Calculated properties

formula; symmetry; system; method; remark; volume [Å³/atom]; measured
RhSn4; P3121; -; MACE-MPA-0 (machine-learned potential); -; 24; -
Cd4AsSe2I; Fmm2, No. 42; -; MACE-MPA-0+D3(BJ) (machine-learned potential); -; 31; -
Ni2Nb2Si3Ge; P4mm, No. 99; -; r²SCAN; -; 14; -
VWB4; Pmma; -; GGA-PBEsol; -; 8; -
C10H10F6IN2P; C2/m, No. 12; -0.5% biaxial strain in the (100) plane; r2SCAN+D4; -; 12; unstrained C10H10F6IN2P (C2/m): volume 12.43 Å³/atom (170 K, diffraction)
CoAgCu2Al6; P3m1, No. 156; -; EAM (force field); -; 16; -
Cu5AuAg2In6Sn2; Fmm2, No. 42; -; PET-OMAD-S (machine-learned potential); -; 19; -
RhNi3Cu4; I4/mmm, No. 139; at 5 GPa; r²SCAN; -; 11; -
ScTi2AlO6; R3; -; SevenNet-l3i5 (machine-learned potential); -; 10; -
Ti5Ta; P-62m, No. 189; -1.2% uniaxial strain along [0001]; PET-OMAD-S (machine-learned potential); -; 17; -
Ta5Mn4Ni; P4/mmm, No. 123; at 12 GPa; r²SCAN; -; 14; -
Sr2HfSnO6; C2/m, No. 12; -; optB88-vdW; -; 14; -
CuIr7; Fm-3m, No. 225; -; r²SCAN; -; 14; -
MgMnIrPt; F-43m, No. 216; -; r²SCAN; not the ground state; 15; -
Hf4CoP; P4/mcc, No. 124; -1.5% uniaxial strain along [001]; CHGNet 0.3.0 (machine-learned potential); -; 18; -
C6H4ClNO; P2_1, No. 4; -1% biaxial strain in the (100) plane; r2SCAN+D4; -; 11; -
AgC5N6H3; P2_1/c, No. 14; -; LDA; -; 10; volume 10.72 Å³/atom (273 K, diffraction)
Pd3Cd; P63/mmc; -; HSE06; -; 16; -
C4H12Si; Pnma, No. 62; at 8 GPa; HSE06+D3; -; 7; -
bismuth selenide (Bi2Se3); P-3m1, No. 164; -; r2SCAN+D3(BJ); -; 30; Bi2Se3 (R-3m): volume 28.38 Å³/atom (diffraction)
SrAlBr6; Fm-3m, No. 225; -; r2SCAN-L; -; 41; -
Sc2Se; P-3m1; -; r2SCAN+rVV10; -; 23; -
Ag8In3Sn; R3m, No. 160; +1% uniaxial strain along [0001]; HSE06; -; 21; -
TaCoTe2; P21/c; at 1.5 GPa; r2SCAN+D3(BJ); -; 22; TaCoTe2 (P21/c) at ambient pressure: volume 22.21 Å³/atom (298 K, diffraction)
C3H12GaN; R3m; at 4 GPa; r2SCAN+D4; -; 7; C3H12GaN (R3m) at ambient pressure: volume 9.78 Å³/atom (150 K, diffraction)
HgHF; P4/nmm; -; r²SCAN; -; 12; -
Ta8Co2AlGa; P422, No. 89; -2% biaxial strain in the (001) plane; HSE06; -; 16; -
Pb5SnSe6; P-3m1, No. 164; -; r²SCAN; -; 29; -
Y2PbSi; Amm2, No. 38; -; r²SCAN; -; 25; -
Ga2AlP3; F222, No. 22; -; GGA-PBEsol; -; 16; -
LaZnGe; P6_3/mmc, No. 194; -; optB86b-vdW; -; 23; -
C2Cl16Si6; P-1, No. 2; at 4.5 GPa; r2SCAN+rVV10; -; 20; -